DFT results

Within r2SCAN, tetragonal CuRbO [I4/mmm, #139] is found to have a cell parameter a of 9.476 Å and a c-axis length of 5.822 Å. When it is measured, a = 9.541, c = 5.812 Å (diffraction). Within PET-OMAD-S (machine-learned potential), a neutral silicon-on-germanium antisite defect (Si_Ge) in tetragonal Si₅CGe₄ [I4̄, #82] (40 atoms per supercell, pure elements as reference) is found to have an E_form of -0.04 eV. Within PET-OMAD-S+D3(BJ) (machine-learned potential), In3GaN2As2 [Cm] is found to have an enthalpy of formation of -0.05 eV atom⁻¹. The (11-20) surface of V4GaGeC2 [P-6m2] (7.3 Å film) was studied in PBEsol, where its calculated VBM–CBM gap equals 0.00 eV. Within vdW-DF2, barium on the rubidium site (Ba_Rb) in tetragonal VRb₂F₄ [I4/mmm, #139] (site fraction 1/8) (remark: doubtful) is found to have a net spin magnetisation per cell of 0.014 μB and a largest local spin magnetic moment μ_spin of 2.691 μB. a (1 0 0)-oriented tetragonal AlRh₃ surface [I4/mmm, #139] (film thickness 3.8 Å) was studied in BEEF-vdW, where its electronic density of states near the Fermi level (within about 0.2 eV) equals 1.612 states/eV per atom. tetragonal AgLaO [P4/nmm, #129] was studied in MS0 (remark: doubtful: it includes the strain energy of another functional's geometry), where its enthalpy of formation equals -2.12 eV atom⁻¹. Within PBEsol, monoclinic Ni₂YSrGe₄ [C2, #5] is found to have an electronic density of states near the Fermi level (within about 0.4 eV) of 0.422 states/eV per atom. trigonal In₃Ag₈Au [P3m1, #156] was studied in r2SCAN+rVV10 (remark: doubtful), where its electronic density of states near the Fermi level (within about 0.4 eV) equals 0.234 states/eV per atom. Within HSE06, a 2D sheet of PdGeSe₄ is found to have an ionization energy of 6.08 eV. orthorhombic Ir₄RuSc₆ [Immm, #71] was studied in MACE-MPA-0 (machine-learned potential), where its volume per atom equals 18.1 Å³ per atom. Arsenic on the sulfur site (As_S) (next to 1 Mn and 2 Ni) in a sheet of NiMnS₄ (site fraction 1/24) was studied in PBEsol, where its substitutional energy equals 0.76 eV. Tellurium on the selenium site (Te_Se) (next to 1 Pt and 2 Ti) in monoclinic PtTiS₂Se₂ [Pm, #6] (site fraction 1/8) was studied in optB88-vdW, where its calculated largest eigenvalue gap in the neighborhood of the Fermi level equals 0.296 eV and its calculated HOMO-LUMO gap equals 0.296 eV. The (11-20) surface of HfZrNb2N4 [P3m1] (4.6 Å film) was studied in r2SCAN, where its work function Φ equals 3.87 eV. A neutral vacancy on the uranium sublattice (V_U) in orthorhombic AgUCsSe₃ [Cmcm, #63] (36 atoms per supercell, pure elements as reference) was studied in SevenNet-l3i5 (machine-learned potential), where its E_form equals 2.84 eV. Within r2SCAN, the (010) surface of Sc7Co2S2 [Imm2] (6.8 Å film) is found to have an avg. NN distance rNN of 2.485 Å, a slab thickness d between the centres of the outermost atoms of 5.371 Å and a separation of the closest pair of atoms of 2.369 Å. Within r2SCAN, Br substituting for O in rutile VO2 [P42/mnm] (1 in 16) is found to have a cell parameter a of 4.801 Å, a c-axis length of 2.882 Å, a mean dopant–neighbour distance over the 3 closest atoms of 2.497 Å and an atomic volume change ΔΩ/Ω0 of 12.64 %. a (112̄0)-oriented trigonal Hf₂ScN₃ surface [P3̄m1, #164] (film thickness 9.5 Å) was studied in r2SCAN, where its surface formation energy equals 3.01 J/m². a (1 0 0)-oriented tetragonal BiSnIn surface [I4mm, #107] (film thickness 3.6 Å) was studied in r2SCAN+SOC, where its electronic density of states near the Fermi level (within about 0.2 eV) equals 0.568 states/eV per atom. Within r2SCAN+SOC, a (1 1 0)-oriented cubic Ru₂GeSi surface [Fm3̄m, #225] (film thickness 4.2 Å) (remark: doubtful) is found to have an electronic density of states near the Fermi level (within about 0.2 eV) of 0.775 states/eV per atom. a (1 1 0)-oriented tetragonal MnNb₄Ta₃ surface [P4/mmm, #123] (film thickness 9.1 Å) was studied in SevenNet-0 (machine-learned potential), where its surface formation energy equals 2.34 J/m². Within PBEsol, a neutral vacancy on the cadmium sublattice (V_Cd) (site 4 of 4) in monoclinic Zn₃Cd₄MgS₈ [Pm, #6] (supercell size: 32 atoms) (remark: doubtful: the moment doesn't fit the electron count, so bands are partly filled on this k-mesh) is found to have a net spin magnetisation per cell of 0.894 μB and a largest local spin magnetic moment μ_spin of 0.180 μB. A neutral vacancy on the selenium sublattice (V_Se) (site 3 of 10) in monoclinic WNb₄Se₁₀ [Cm, #8] (45 atoms per supercell, pure elements as reference) was studied in r2SCAN (remark: doubtful: it includes the strain energy of another functional's geometry), where its E_form equals 3.65 eV. tetragonal Nb₃Si₂ [P4/mbm, #127] was studied in r2SCAN+D3(BJ)-ATM, where its electronic density of states near the Fermi level (within about 0.4 eV) equals 0.537 states/eV per atom. orthorhombic NiPdCo₃ [Cmcm, #63] was studied in EAM (force field) (remark: without LO-TO splitting), where its highest Γ-point phonon frequency equals 294 cm⁻¹. A 2D sheet of trigonal AsP [P3m1, #156] (1L) was studied in HSE06+D3(BJ), where its calculated Eg^dir equals 2.952 eV. Experimentally, bulk P0.5As0.5 (alloy, Cmce) has a band gap of 0.26 eV (absorption edge from polarised infrared reflection). Within HSE03, a (1 1 0)-oriented orthorhombic Ni₅PdFe₄ surface [Pmmm, #47] (film thickness 6.1 Å) is found to have a calculated VBM–CBM gap of 0.00 eV. orthorhombic InBi₃Te₆ [Cmc2₁, #36] was studied in PET-OMat-S (machine-learned potential), where its enthalpy of formation equals -0.16 eV atom⁻¹. Mg3Ga [R-3m] was studied in LDA, where its electronic density of states near the Fermi level (within about 0.4 eV) equals 0.355 states/eV per atom. Within PBEsol, a (0001)-oriented rhombohedral AlCu₆ surface [R3̄m, #166] (film thickness 14.3 Å) is found to have a work function Φ of 4.95 eV. Within HISS, iron on the nickel site (Fe_Ni) in monoclinic NiC₂N₂S₂ [C2/m, #12] (site fraction 1/4) is found to have a calculated largest eigenvalue gap in the neighborhood of the Fermi level of 3.148 eV, a calculated HOMO-LUMO gap of 3.148 eV, a net spin magnetisation per cell of 8 μB and a largest local spin magnetic moment μ_spin of 1.771 μB. Experiment gives undoped NiC2N2S2 (C2/m) a band gap of 2.5 eV (powder, diffuse reflectance). Manganese on the mercury site (Mn_Hg) in zinc-blende HgSe (site fraction 1/16) was studied in PBEsol, where its net spin magnetisation per cell equals 4.926 μB and its largest local spin magnetic moment μ_spin equals 4.117 μB.